Computed values

Hf1 O8 Ti2 Zr1 (space group P2) was studied in DFT-r2SCAN, where its computed minimum direct band gap equals 3.309 eV.

Within DFT-PBEsol, Al12 Cr1 Mo1 Ti2 (space group P4/mmm) is found to have a volume per atom of 15.0 Å^3/atom.

Within HSE06@PBE, Mo1 S2 Se2 W1 (space group P$\bar{3}$m1) (uniaxial strain ε = -0.5% along [1$\bar{1}$00]) is found to have a computed bandgap energy of 0.88 eV. Experimentally, Mo1 S2 Se2 W1 (alloy, P63/mmc) has an optical gap of 1.74 eV (nanostructure, UV-Vis absorbance).

Co1 Fe7 (space group P2/m) was studied in DFT-PBE, where its enthalpy of formation equals -0.01 eV atom⁻¹.